{"compound": "Fe₃CoPt₂Ni₂", "space_group": "Pmmm", "system": "-0.75% strain applied along the [100] axis", "method": "EAM (force field)", "mean atomic volume [Å³/atom]": 12}
{"compound": "CoNi₄Cu₄In₃", "space_group": "P3m1", "system": "P = 3 GPa", "method": "PET-OMat-S (machine-learned potential)", "mean atomic volume [Å³/atom]": 13}
{"compound": "C₃H₉ClSi", "space_group": "P2₁/m", "system": "under biaxial strain of +2% in the (100) plane", "experiment": "unstrained C3H9ClSi (P21/m): volume 11.72 Å³/atom (157 K, diffraction)", "method": "r2SCAN+D3(BJ)", "mean atomic volume [Å³/atom]": 11}
{"compound": "Fe₁₄AlSn", "space_group": "Cmmm", "method": "CHGNet 0.3.0 (machine-learned potential)", "mean atomic volume [Å³/atom]": 12}